DFT results

Task: estimate the PET-OMat-S+D3(BJ) (machine-learned potential) result for LiSrTiH6 (F-43m, No. 216) (-2% axial strain in the [111] direction).
Answer: energy difference ΔE with respect to the unstrained lattice 0.883 meV per atom and uniaxial stress (tension positive) -1.138 GPa

Task: estimate the PBE result for Rh2Co2Pb5 (Fmmm).
Answer: atomic volume 20.7 Å3/atom

Q: What does PBE give for PdPb2 (I4/mcm, No. 140) (biaxially strained by -0.5% in the (001) plane)?
A: The D(E) averaged from about 0.2 eV below to about 0.2 eV above EF is 0.515 states/eV per atom, the energy difference ΔE with respect to the unstrained lattice is 0.455 meV per atom and the avg. in-plane stress (+ = tension) is -0.549 GPa.

Task: estimate the rigid-ion Morse (force field) result for tetragonal rutile tin dioxide (biaxially strained by +1% in the (001) plane).
Answer: frequency of the lowest Γ-point optical mode (negative values denote imaginary frequencies) 169.7 cm-1

Task: estimate the HSE06@PBE result for Ga3AlP2As2 (Pm, No. 6).
Answer: calculated minimum direct band gap 1.904 eV

Task: estimate the MACE-MPA-0+D3(BJ) (machine-learned potential) result for Ba2In2O5 (Ima2) (+0.5% uniaxial strain along [001]).
Answer: energy difference ΔE with respect to the unstrained lattice 0.154 meV per atom and uniaxial stress (tension positive) 0.565 GPa

Task: estimate the r2SCAN result for Al3PAsSb (P3m1, No. 156).
Answer: electron effective mass m* 0.34 m0

Task: estimate the PBEsol result for NbMoCo4 (F-43m) (+3% uniaxial strain along [111]).
Answer: atomic volume 12.0 Å3/atom

Task: estimate the PBE+D3(BJ) result for TiPtS2Se2 (P-3m1).
Answer: crystal density 6.715 g/cm^3, mean nearest-neighbour distance 2.468 Å, unit cell dimension a 3.533 Å, c 10.64 Å and Ti-site bond length averaged over the 6 nearest neighbours 2.552 Å

Q: What does HSE06 give for a free-standing 2D crystal of MoPtSe2Te2 (at the lattice parameters of ZrPtSe2Te2)?
A: The net spin moment is 0.33 μB/atom.

Task: estimate the GFN1-xTB (tight binding) result for Al4P2AsSb (Pmm2, No. 25) (-2% axial strain in the [010] direction) (remark: without LO-TO splitting).
Answer: top zone-centre optical mode 422 cm-1

Q: What does PBE give for MgCuZn4O6 (P3m1, No. 156) (biaxially strained by -1.5% in the (0001) plane)?
A: The net spin moment is 0.04 μB/atom.

Q: What does MACE-MPA-0 (machine-learned potential) give for Bi2InGaO6 (P-6m2, No. 187)?
A: The elastic stiffness coefficient c44 is 69.71 GPa, the νH is 0.350, the vL (polycrystal) is 4.964 km s⁻¹, the shear sound speed (polycrystalline) is 2.384 km s⁻¹ and the elastic Debye temperature θD is 325.5 K.

Q: What does rVV10 give for SnPbGe2Se4 (Pm) (+2.25% biaxial strain in the (001) plane)?
A: The hole eff. mass (directional harmonic avg.) is 0.442 m0, the energy difference ΔE with respect to the unstrained lattice is 6.172 meV per atom and the avg. in-plane stress (+ = tension) is 1.547 GPa.

Task: estimate the mBJ result for Sc2GaAlO6 (P-6m2, No. 187).
Answer: hole eff. mass (directional harmonic avg.) 1.418 m0

Task: estimate the PBEsol result for Sn3GeSi2N8 (Pm, No. 6) (biaxially strained by +1.5% in the (100) plane).
Answer: energy difference ΔE with respect to the unstrained lattice 4.879 meV per atom and avg. in-plane stress (+ = tension) 3.957 GPa

Q: What does LDA give for CsGaF4 (I-4m2) (remark: without LO-TO splitting)?
A: The top zone-centre optical mode is 618 cm-1.

Q: What does rev-vdW-DF2 give for InB7N8 (Amm2, No. 38)?
A: The atomic volume is 9.7 Å3/atom.

Task: estimate the SevenNet-0 (machine-learned potential) result for Ge2ZrHfO6 (Pmm2, No. 25) (remark: without LO-TO splitting).
Answer: top zone-centre optical mode 736 cm-1

Measurements on unstrained PbTiO3 (tetragonal perovskite, P4mm) find a highest zone-centre phonon of 626.8 cm⁻¹ (ceramic, 300 K, unpolarised Raman).
Q: What does PBEsol give for tetragonal PbTiO3 (P4mm) (-2.4% biaxial strain in the (001) plane) (remark: without LO-TO splitting)?
A: The top zone-centre optical mode is 726 cm-1.

Q: What does RPBE give for BaSrZr2O6 (Pmm2, No. 25)?
A: The calculated electronic band gap is 3.34 eV.

Task: estimate the optB88-vdW result for WTeMo2O12 (Cm, No. 8) (biaxially strained by -1% in the (001) plane).
Answer: calculated minimum direct band gap 0.310 eV

Q: What does SevenNet-l3i5 (machine-learned potential) give for Sc3C2F (P-3m1, No. 164) (ordering with P3m1 symmetry, 33% of pairs unlike)?
A: The atomic volume is 13.4 Å3/atom.

Q: What does PBEsol give for Ru4GeSi (P-6m2, No. 187) (remark: doubtful: it includes the strain energy of another functional's geometry)?
A: The heat of formation is -0.04 eV atom⁻¹.